DFT results

tetragonal RbSr$_{3}$AsSe$_{2}$ (space group P4/mmm), -2% (001) biaxial strain
functional: AM05
mean density of states in a window of roughly ±0.2 eV centred on E$_{F}$: 0.234 states/eV per atom
energy relative to the unstrained structure: 6.949 meV per atom
average in-plane stress (σ$_{xx}$ + σ$_{yy}$)/2 (tensile > 0): -1.559 GPa

monoclinic TiNiCo$_{2}$Si$_{2}$ (space group P2$_{1}$/c)
functional: GGA-PBEsol
length of lattice vector a: 7.173 Å
lattice parameter b: 6.763 Å
cell parameter along the c axis: 5.843 Å
density ρ: 6.576 g/cc
average nearest-neighbor distance ⟨d$_{NN}$⟩: 2.298 Å
cell angle beta (conventional cell): 90.20 °

Zn2SeTe (space group P3m1)
functional: SevenNet-l3i5 (machine-learned potential)
average volume per atom: 26.7 Å3/atom

rhombohedral IrNi$_{3}$Si$_{8}$ (space group R-3m), +2.4% (0001) biaxial strain
functional: rev-vdW-DF2
mean density of states in a window of roughly ±0.4 eV centred on E$_{F}$: 0.291 states/eV per atom

SrPbTi2O6 (space group Pmm2), +4.5% shear strain between [001] and [100]
functional: r²SCAN
remark: doubtful: two programs disagree under PBEsol
reciprocal of the direction-averaged inverse hole effective mass: 1.050 m_0

hexagonal CoPd (space group P-6m2), constrained to the CoCu lattice
functional: GGA-PBE
mean density of states in a window of roughly ±0.2 eV centred on E$_{F}$: 0.877 states/eV per atom
average Fermi velocity: 3.965 10⁵ m/s
electron spin polarization in an energy window around E$_{F}$: -64.87 %
maximum local spin moment: 1.889 μB
direction-averaged Drude plasma frequency: 7.034 eV
ab-plane unscreened plasma frequency: 7.270 eV
experiment: unstrained Co0.5Pd0.5 (alloy, Fm-3m): ordered moment = 1.97 μB (for Co, magnetic diffuse neutron scattering)

rhombohedral ScInAl$_{2}$O$_{6}$ (space group R3)
functional: TPSS
remark: doubtful: it includes the strain energy of another functional's geometry
ΔE$_{f}$: -2.84 eV atom⁻¹

TiRe7 (space group P2/m)
functional: SevenNet-0 (machine-learned potential)
ΔE$_{f}$: -0.10 eV atom⁻¹